Simulation summary

- Y2Au2Zn in #65: HSE06 hybrid DFT theoretical energy gap 0.00 eV
- VMnIrNi in #47, +2% uniaxial deformation along [100]: PBEsol+SOC (remark: doubtful) theoretical energy gap 0.00 eV
- Sn2Hg2SeTe3 in #160: HSE12+SOC theoretical energy gap 0.00 eV
- In3Al2P4Sb in #160, in the unit cell of In3Al2As4Sb: HSE03 theoretical energy gap 0.00 eV
- HgF in I4/mmm, at 8 GPa: DFT-LDA theoretical energy gap 0.63 eV
- AuBe in #198: HSE06 hybrid DFT theoretical energy gap 0.00 eV; vs measured: band gap = 0 eV (a metal, no gap)
- Ca2Al3GaTe8 in #6: HSE06 hybrid DFT theoretical energy gap 1.73 eV
- Zn2SiO4 (zinc silicate) in #74: TASK theoretical energy gap 3.72 eV; vs measured: Zn2SiO4 (willemite, R-3): band gap = 5.4 eV
- Cs2SICl3Br2 in #42: HSE06 hybrid DFT theoretical energy gap 2.25 eV
- In5AsSb4 in #119: TASK theoretical energy gap 0.22 eV
- In4PSb3 in #160: r²SCAN+SOC theoretical energy gap 0.00 eV
- HfCuAg3Zn in #160: HSE06 hybrid DFT theoretical energy gap 0.00 eV
- HgGaBr4 in #2: RS-DDH theoretical energy gap 4.02 eV
- BeCuGaSe3 in Cm: HSE06 hybrid DFT theoretical energy gap 1.81 eV
- Re2CoSn3 in Cmmm: HSEsol theoretical energy gap 0.00 eV
- MgCdZnO3 in #156: TASK theoretical energy gap 1.82 eV